formula	symmetry	functional	result	expt.
Bi2ClLuO4	No. 123	HSE	volume 16.4 Å³/atom	volume = 16.18 Å³/atom (diffraction)
CsK2P	No. 164	r²SCAN+rVV10	magnetic moment per atom 0.00 μB per atom	-
Co2MnNaO6	No. 1	r²SCAN+U	volume 11.6 Å³/atom	-
spinel Co2GeO4	-	r²SCAN	current spin polarization P (maximized over direction) 0.0 %; largest altermagnetic band splitting 0.00 eV; average altermagnetic (AM) splitting of opposite-spin bands 0.000 eV; energy of the lowest non-altermagnetic order relative to the lowest altermagnetic order -216.5 meV per magnetic atom	-
CoNi5Rh	No. 8	r²SCAN	mass density 9.70 g/cm³; ΔE vs. competing phases 4 meV atom⁻¹; E_coh 4.78 eV/atom; density of states at the Fermi level 0.90 per eV per atom	-
elpasolite Rb2KScF6	Fm-3m	r²SCAN	ε∞ (r2SCAN) 2.03	-
Si3H3OBr7·H2O	P1	r²SCAN+D4	computed minimum vertical gap between the valence and conduction bands 4.74 eV	-
Th2TaReN6	P21/c	r²SCAN	formation energy -1.36 eV/atom	-
Mg3Cr2Si3O12	Ia-3d	r²SCAN+U	largest atomic magnetic moment 2.43 Bohr magnetons; magnetization 0.00 T; lowest energy among non-FM spin configurations, referenced to FM -1 meV per magnetic atom	-
PdSe2Tl2	No. 55	r²SCAN+rVV10	volume 25.4 Å³/atom	-
IO3Tl	No. 62	r²SCAN+rVV10	mass density 7.06 g/cm³; ΔE vs. competing phases -2 meV atom⁻¹; E_coh 3.07 eV/atom	IO3Tl (trigonal, R3m): density = 6.8 g/cm³
monoclinic Li2MnO3	-	HSE	computed minimum vertical gap between the valence and conduction bands 4.29 eV; mass density 3.96 g/cm³	optical gap = 2.03 eV (roughly, at an unstated temperature, from the optical absorption edge), density = 3.9 g/cm³ (monoclinic)